Computed values

| formula | space group | system | functional | calculated energy band gap [eV] | expt. |
|---|---|---|---|---|---|
| Cd5Zn2Se7 | R3m | +0.5% biaxial strain in the (0001) plane | DFT-HSE06 | 1.59 | - |
| CuPS3 | P4_2/mnm | at 3 GPa | GLLB-SC | 2.55 | CuPS3 (P42/mnm) at ambient pressure: band gap = 2.2 eV (298 K, UV-vis diffuse reflectance) |
| Zr2B3 | Cmcm | - | vdW-DF3-opt1 | 0.00 | - |
| Ni3AuCu2Sb2 | Amm2 | - | DFT-PBEsol | 0.00 | - |
| In3Al2PSb4 | C2 | +3% biaxial strain in the (001) plane, other dimensions held | SCAN | 0.17 | - |
| Ge2H12B2N2 | P2_1/c | at 4 GPa | LC-ωPBE | 9.65 | - |
| CsMg2I5 | C2 | - | HSE12+SOC | 4.63 | - |
| ScAgHfSe4 | Imma | - | PBEsol0 | 1.72 | - |